- tetragonal LaBiO2I2 (P4mm, No. 99): PBEsol+D3(BJ) (remark: doubtful: it relaxed to a cell whose proportions differ from the given one's by over 8%) volume 23 Å³/atom
- Sc3Ru2Pt, film with its surfaces parallel to the (101) planes, film thickness ~12 Å, {310}-oriented with respect to the parent cubic axes, Rh in place of the outermost Ru: rev-vdW-DF2 work function 3.6 eV
- tetragonal ZrPS (100) (P4/nmm, No. 129), 7.1 Å thick film: hybrid DFT (HSE06) computed band gap 0.4 eV
- tetragonal ZrRhPdAl (I-4m2, No. 119): SCAN+rVV10 (remark: doubtful: it includes the strain energy of another functional's geometry) formation energy -1.0 eV/atom
- tetragonal ScRu2P2 (I4/mmm, No. 139): HISS density of states within about 0.2 eV of the Fermi level 0.244 states/eV per atom
- hexagonal VIr3 (P63/mmc, No. 194): DFT (r2SCAN) volume 14 Å³/atom; vs experimental value: VIr3 (Pm-3m): volume 13.85 Å³/atom (diffraction)
- CaIrP, film with its surfaces parallel to the (100) planes, approximately 8 Å thick, indexed in the ordered unit cell, with Ba on the outermost Ca sites: HISS net magnetic moment 0.1 μB/atom
- monoclinic ordered Sn0.5Si0.25Ge0.25O2 (C2, No. 5): DFT (r2SCAN) lattice constant a 7.059 Å, lattice constant b 7.081 Å, lattice constant c 7.588 Å
- tetragonal TiNi2Al5 (100) (I4/mmm, No. 139), 9.8 Å thick film: hybrid DFT (HSE06) (remark: doubtful: it includes the strain energy of another functional's geometry) surface energy 1.9 J/m2
- monoclinic SrCoTeO5 (C2/c, No. 15): hybrid DFT (HSE06) lattice constant a 6.880 Å, lattice constant b 9.440 Å, lattice constant c 7.448 Å, density 5.347 g/cm³, mean distance to the nearest neighbour 1.993 Å, β of the conventional cell 114.6 °
- triclinic BiInTe3 (P-1, No. 2), neutral Vac_Te (next to 1 In), pure-element reservoirs, 30-atom supercell: rVV10 formation energy 0.5 eV
- hexagonal Mg4IrNiIn2 (P-6m2, No. 187): HSEsol density of states within about 0.4 eV of the Fermi level 0.398 states/eV per atom
- monoclinic ordered Zn0.5Hg0.5S0.5Se0.5 (Cc, No. 9): DFT-PBEsol bulk modulus 63 GPa
- tetragonal La2Ir3PdAl4 (P-4m2, No. 115): DFT-PBEsol density of states within about 0.4 eV of the Fermi level 0.639 states/eV per atom
- Mn2Fe5Co (I4mm), (100) surface, 5.9 Å film: hybrid DFT (HSE06) (remark: doubtful) work function 4.6 eV
- In7GaS8 (Pm), Si substituting for In (site 5 of 5), 14.3% Si: hybrid DFT (HSE06) computed widest gap near the Fermi level 1.058 eV, computed gap between filled and empty levels 0.000 eV
- L12 FePd3 (Pm-3m, No. 221), Y_Pd, site fraction 1/24: AM05 density of states within about 0.4 eV of the Fermi level 1.056 states/eV per atom, spin polarisation near the Fermi level -57.59 %, largest spin moment on one atom 3.253 μB
- tetragonal Fe3Pt2Pd (101) (P4/mmm, No. 123), 10.4 Å thick film: HISS density of states within about 0.2 eV of the Fermi level 0.325 states/eV per atom, spin polarisation near the Fermi level -27.75 %, largest spin moment on one atom 3.526 μB
- monoclinic ordered AlAs0.4Sb0.6 (Cm, No. 8): DFT (r2SCAN) mean electron effective mass 0.37 m_e
- tetragonal SrZnAsF (100) (P4/nmm, No. 129), 8.1 Å thick film: TASK electron affinity 1.4 eV
- hexagonal MgNi2In (10-10) (P63/mmc, No. 194), 3.7 Å thick film: HSEsol (remark: doubtful) work function 4.5 eV
- BaSr2In (P4mm): r2SCAN+SOC density of states within about 0.4 eV of the Fermi level 0.918 states/eV per atom
- monoclinic CsZnI3 (110) (C2/m, No. 12), 8.2 Å thick film: TASK electron affinity 1.5 eV
- rhombohedral MnHfF6 (R-3, No. 148): DFT (r2SCAN) formation energy -3.6 eV/atom
- tetragonal BaPt2As2 (I4/mmm, No. 139), neutral Vac_Ba, 25 atoms per supercell: r2SCAN+SOC density of states within about 0.4 eV of the Fermi level 0.383 states/eV per atom
- hexagonal TlBr (P63/mmc, No. 194): evGW0@r2SCAN computed widest gap near the Fermi level 3.424 eV, computed gap between filled and empty levels 3.424 eV; vs experimental value: TlBr (cubic, Pm-3m): band gap 2.68 eV (298 K)
- triclinic Ga2Al9InP6Sb6 (P1, No. 1), middle pair: hybrid DFT (HSE06) shortest distance between the two In atoms 4.404 Å
- Mg3CdSn2O8 (Imm2), neutral O vacancy (next to 1 Cd, 1 Mg and 2 Sn), 28-atom cell: hybrid DFT (HSE06) computed widest gap near the Fermi level 2.137 eV, computed gap between filled and empty levels 2.137 eV
- Sc2BiO2 (I4/mmm), (101) surface, 3.5 Å film: hybrid DFT (HSE06) work function 3.8 eV
- orthorhombic Mn2CoCu3Ni2 (Fmmm, No. 69): PET-OMat-S (machine-learned potential) transverse speed of sound in a polycrystal 2.830 km/s, elastic Debye temperature 414.0 K
- tetragonal Sc3CoIn2 (110) (P4/mmm, No. 123), 6.7 Å thick film: DFT (r2SCAN) mean distance to the nearest neighbour 2.891 Å, distance between the film's outermost nuclei 4.780 Å, shortest distance between two atoms 2.563 Å
- Sc4Ni5Zn (P4/mmm), neutral C interstitial, 40-atom cell, from the pure elements: hybrid DFT (HSE06) (remark: doubtful: it includes the strain energy of another functional's geometry) formation energy -0.4 eV